Calculated properties

Task: estimate the DFT-r2SCAN result for MnRh$_6$Zn$_5$ (space group Cmmm).
Answer: V/N 13.3 Å^3/atom

Q: What does DFT-r2SCAN give for Y$_6$CoTe$_2$ (001) (space group Amm2)?
A: The γ$_{surf}$ is 0.80 J m⁻².

Task: estimate the r2SCAN+rVV10 result for the (110) surface of Sc6Ga2O (space group Fm-3m).
Answer: work function Φ 2.94 eV

Q: What does r2SCAN+rVV10, against HSE06's band edges give for Tl on Mg's site in MgZn4Te5 (space group P3m1)?
A: The donor energy level below the bottom of the conduction band is 1.15 eV, the E$_A$ − E$_V$ is 1.14 eV and the depth of the deepest CTL from the closest band edge is 1.14 eV.

Q: What does DFT-r2SCAN give for LaMg$_4$Rh$_2$ (space group P4$_2$/mnm)?
A: The shear elastic modulus is 24 GPa and the Young's modulus E is 64 GPa.

Q: What does DFT-r2SCAN give for tetragonal Fe$_2$B (space group I4/mcm)?
A: The V/N is 9.1 Å^3/atom.
Experimentally, it has a volume of 9.24 Å³/atom (diffraction).

Task: estimate the r2SCAN+U+rVV10 result for the (001) surface of Zn2V4O9 (space group P-1) (remark: may be polar).
Answer: γ$_{surf}$ 1.32 J m⁻²

Q: What does DFT-r2SCAN give for MgNi$_2$F$_6$ (space group P4$_2$/mnm)?
A: The E$_f$ is -2.80 eV per atom.